DFT results

## As2Fr4Zn [R-3m, rhombohedral]
HSE06 hybrid DFT results
calculated electronic band gap: 0.7 eV

## H3OI [R3m]
sX-LDA results
remark: doubtful: it relaxed to a cell whose proportions differ from the given one's by over 8%
calculated electronic band gap: 4.3 eV

## AgRu7 [P4/mmm]
GFN1-xTB (tight binding) results
lowest zone-centre optic mode frequency (negative when imaginary): 51.40 1/cm

## CN2TaW2 [C2, monoclinic], at 5 GPa
TASK results
mean density of states in a window of roughly ±0.2 eV centred on EF: 0.294 states/eV per atom

## Al2ZnGeO6 [R3]
GGA-PBEsol results
remark: without LO-TO splitting
highest optical phonon frequency at Γ: 705 1/cm

## Sr2SnO4 [Cmce], at 10 GPa
HSE06 hybrid DFT results
longest O–neighbour distance in the first coordination sphere: 2.032 angstrom
volume change: -6.680 %

## BaLa2Se3 [P-3m1], +3.6% shear strain between [11-20] and [0001]
PET-MAD-S 1.6 (machine-learned potential) results
lowest zone-centre optic mode frequency (negative when imaginary): 65.31 1/cm

## BLaN2 [R-3m, rhombohedral]
DFT-LDA results
remark: doubtful: it includes the strain energy of another functional's geometry
formation energy from the elements: -1.4 eV atom⁻¹

## MoSbTi [I4mm, tetragonal]
HSE06 hybrid DFT results
V/N: 17 Å^3/atom

## CaF2-type platinum dialuminide, -3.6% uniaxial strain along [001]
HSE12s results
V/N: 17 Å^3/atom
observed: unstrained PtAl2 (Fm-3m): volume 17.20 Å³/atom (diffraction)

## B4Mn3 [Immm, orthorhombic]
r2SCAN meta-GGA results
formation energy from the elements: -0.4 eV atom⁻¹
observed: formation enthalpy -236.4 kJ/mol (orthorhombic, 298 K)

## Pd3Zn [Pm-3m, cubic], -1.5% biaxial strain in the (001) plane
WC results
V/N: 14 Å^3/atom

## AuLuTe2 [R-3m, rhombohedral]
HSE06 hybrid DFT results
formation energy from the elements: -1.0 eV atom⁻¹

## NiCu2 [P-3m1]
PBEsol+DMFT results
largest lasting magnetic moment of any d shell in the paramagnetic regime: 0.198 μB
largest instantaneous d-electron local moment: 1.000 μB
quasiparticle mass renormalisation: 1.737

## CSi2W2Y [P4/mmm, tetragonal]
SevenNet-l3i5 (machine-learned potential) results
compression modulus: 172 GPa

## face-centered cubic platinum, -0.5% biaxial strain in the (110) plane
r2SCAN meta-GGA results
V/N: 15 Å^3/atom
observed: unstrained Pt (Fm-3m): volume 15.08 Å³/atom (diffraction)